Within PET-OMAD-S (machine-learned potential), GaAlSeS₂ in Cm is found to have a volume per atom of 19.8 Å3/atom.

The (10-10) surface of PtTe2 in P-3m1 (10.5 Å film) was studied in DFT-PBEsol, where its DOS within ~0.2 eV of E_F equals 0.346 states/eV per atom.

Within DFT (r2SCAN), Ta4Co2N in Fd-3m is found to have a DOS within ~0.4 eV of E_F of 0.613 states/eV per atom, a degree of spin polarisation around E_F of -28.66 % and a maximum atom-resolved spin moment of 1.352 Bohr magnetons.

Within r2SCAN+D3(BJ), an atomically thin sheet of 2H-WSSe in P6₃mc (2L) is found to have a ⟨d_NN⟩ of 2.451 Å, a thickness between the outermost atoms of 9.620 Å and an average layer-to-layer distance of 6.392 Å.

the (100) Zn₂SeTe surface in Pmn2₁ (6.2 Å thick film) was studied in DFT-PBEsol, where its ⟨d_NN⟩ equals 2.444 Å, its slab thickness d between the centres of the outermost atoms equals 4.629 Å and its shortest interatomic distance equals 2.366 Å.

Within DFT (r2SCAN), the (110) bcc gold surface (11.5 Å thick film) (remark: doubtful: it includes the strain energy of another functional's geometry) is found to have a γ_surf of 0.86 J m-2. As measured, Au (fcc, Fm-3m) has a mean surface energy of 1.4 J/m² (solid surface tension).

Within DFT (LDA), a sheet of C in R-3m (4 layers) (remark: doubtful) is found to have a work function φ of 4.50 eV. In the lab, C (graphene, P63/mmc) shows a work function of 4.34 eV (monolayer, film).

Within DFT-PBE, TiMoN in I41md (remark: doubtful: it includes the strain energy of another functional's geometry) is found to have an E_f of -0.82 eV/atom.